{"formula": "Cu5La", "sg": "F-43m, no. 216", "xc": "LDA+SOC", "volume [Å³ per atom]": 14.3}
{"formula": "WV4C4O", "sg": "R-3m, no. 166", "xc": "hybrid DFT (HSE06)", "volume [Å³ per atom]": 9.1}
{"formula": "ZnBa2S3", "sg": "Pnma, no. 62", "case": "+1.6% biaxial (001) strain at constant perpendicular cell length", "xc": "hybrid DFT (HSE06)", "calculated band gap [eV]": 2.95, "measured": "unstrained ZnBa2S3 (Pnma): band gap = 3.18 eV (powder, optical absorption spectrum)"}
{"formula": "MoCo7", "sg": "P-6m2", "xc": "DFT (r2SCAN)", "remark": "doubtful", "volume [Å³ per atom]": 11.1}
{"formula": "ZnRhCa2O6", "sg": "C2/m, no. 12", "case": "pressure: 2.5 GPa", "xc": "hybrid DFT (HSE06)", "largest spin moment on one atom [μB]": 1.594}
{"formula": "Co2ZrHfB6", "sg": "C2/m, no. 12", "xc": "OFR2", "density of states within about 0.4 eV of the Fermi level [states/eV per atom]": 0.244}
{"formula": "MnFeNi4Ga2", "sg": "P4/mmm", "case": "+2% uniaxial strain along [001]", "xc": "AM05", "calculated band gap [eV]": 0.00}
{"formula": "BiSn4Au2Ni6Sb", "sg": "P1, no. 1", "xc": "DFT (r2SCAN)", "formation energy [eV per atom]": -0.10}
{"formula": "MnPd4Cu3Ni", "sg": "Fmm2", "case": "at 4 GPa", "xc": "hybrid DFT (HSE06)", "calculated band gap [eV]": 0.00}
{"formula": "Bi2CaSr2", "sg": "Cmc21, no. 36", "case": "(001) plane strained biaxially by +3%", "xc": "DFT-PBEsol", "lattice constant a [Å]": 5.276, "lattice constant b [Å]": 19.55, "lattice constant c [Å]": 7.178, "density [g/cm³]": 5.682, "mean distance to the nearest neighbour [Å]": 3.285, "shortest distance from Bi to its first shell of neighbours [Å]": 3.072}
{"formula": "Zn3CoMg2", "sg": "R-3m, no. 166", "case": "[11-20], [1-100] shear strain component = +3.6%", "xc": "HISS", "calculated band gap [eV]": 0.00}
{"formula": "CaZrN2O8", "sg": "P-3", "xc": "DFT (r2SCAN)", "remark": "doubtful: two programs disagree under PBEsol", "electron effective mass [electron masses]": 4.02}
{"formula": "Ga2PAs", "sg": "P3m1, no. 156", "xc": "GFN1-xTB (tight binding)", "remark": "without LO-TO splitting", "highest zone-center phonon [cm⁻¹]": 327}
{"formula": "Ir5Pt3", "sg": "I-4m2", "xc": "DFT (r2SCAN)", "calculated band gap [eV]": 0.00}
{"formula": "SrIrGe3", "sg": "I4mm", "case": "-0.75% uniaxial strain along [110]", "xc": "optB88-vdW", "calculated band gap [eV]": 0.00}
{"formula": "Hf2NbAl", "sg": "Cmcm", "case": "-3% uniaxial strain along [001]", "xc": "hybrid DFT (HSE06)", "density of states within about 0.2 eV of the Fermi level [states/eV per atom]": 0.627, "energy relative to the unstrained cell [meV/atom]": 10.08, "uniaxial stress, positive in tension [GPa]": -5.028}
{"formula": "Pt2AgCu2", "sg": "I4mm", "xc": "DFT-PBEsol", "density [g/cm³]": 14.99, "mean distance to the nearest neighbour [Å]": 2.592, "lattice constant a [Å]": 2.761, "lattice constant c [Å]": 18.17, "mean distance from the Pt site to its 12 nearest neighbours [Å]": 2.754}
{"formula": "Hf4WC2N3", "sg": "I4mm", "xc": "OFR2", "formation energy [eV per atom]": -1.39}
{"formula": "Co21Mn2B6", "sg": "Fm-3m, no. 225", "case": "(001) plane strained biaxially by -1.5%", "xc": "DFT-PBEsol", "density of states within about 0.4 eV of the Fermi level [states/eV per atom]": 1.210, "spin polarisation near the Fermi level [%]": -16.59, "largest spin moment on one atom [μB]": 2.212, "energy relative to the unstrained cell [meV/atom]": 5.571, "mean in-plane stress, positive in tension [GPa]": -6.674}
{"formula": "InRuCaBaO6", "sg": "F-43m, no. 216", "case": "constrained to the BaCaRuAlO6 lattice", "xc": "SCAN", "magnetic moment [μB per atom]": 0.30}
{"formula": "Ba2GaO3Br", "sg": "P4/nmm", "case": "on the lattice of Ba2InO3Br", "xc": "optB88-vdW", "hole mass (harmonic mean over directions) [m_e]": 2.232}
{"formula": "Hf2TiGe2", "sg": "P4/mbm", "xc": "DFT-PBEsol", "calculated band gap [eV]": 0.00}
{"formula": "Sc4AlN5", "sg": "R-3m, no. 166", "xc": "DFT (r2SCAN)", "density [g/cm³]": 4.247, "mean distance to the nearest neighbour [Å]": 2.202, "lattice constant a [Å]": 3.132, "lattice constant c [Å]": 38.23, "mean distance from the Al site to its 6 nearest neighbours [Å]": 2.128}
{"formula": "MnCd3S3Se", "sg": "Amm2, no. 38", "case": "(001) plane strained biaxially by +2%", "xc": "DFT-PBEsol", "largest spin moment on one atom [μB]": 4.265, "magnetocrystalline anisotropy (positive for an easy axis) [meV/atom]": -0.002, "magnetocrystalline anisotropy per volume (positive for an easy axis) [MJ/m³]": -0.015, "orbital moment of the most magnetic element [μB]": 0.003, "energy relative to the unstrained cell [meV/atom]": 2.690, "mean in-plane stress, positive in tension [GPa]": 0.883}
{"formula": "Sc2O", "sg": "I41/amd", "xc": "hybrid DFT (HSE06)", "calculated band gap [eV]": 0.00}
{"formula": "BFN", "sg": "P4/mmm, no. 123", "case": "initialized in the P4/mmm phase", "xc": "DFT (LDA)", "remark": "doubtful: it includes the strain energy of another functional's geometry", "formation energy [eV per atom]": -2.84}
{"formula": "Co4NaF13", "sg": "I-4, no. 82", "xc": "PBE+U", "formation energy [eV per atom]": -2.17}
{"formula": "Pt3Se4Te2", "sg": "Cm, no. 8", "case": "pressure: 4.5 GPa", "xc": "DFT (LDA)", "density of states within about 0.2 eV of the Fermi level [states/eV per atom]": 0.342}
{"formula": "rutile vanadium dioxide", "sg": "P42/mnm, no. 136", "xc": "DFT-PBEsol", "volume [Å³ per atom]": 9.6, "measured": "volume = 9.77 Å³/atom (diffraction)"}
{"formula": "Ag3PSe4", "sg": "Pmn21, no. 31", "case": "(001) plane strained biaxially by -3%", "xc": "DFT-PBEsol", "hole mass (harmonic mean over directions) [m_e]": 0.778, "energy relative to the unstrained cell [meV/atom]": 11.36, "mean in-plane stress, positive in tension [GPa]": -2.512}
{"formula": "TiYBr6", "sg": "Fm-3m, no. 225", "xc": "DFT (LDA)", "formation energy [eV per atom]": -1.77}
{"formula": "A15 AuZr3", "xc": "PET-OMat-S (machine-learned potential)", "volume [Å³ per atom]": 21.2, "measured": "volume = 20.64 Å³/atom (diffraction)"}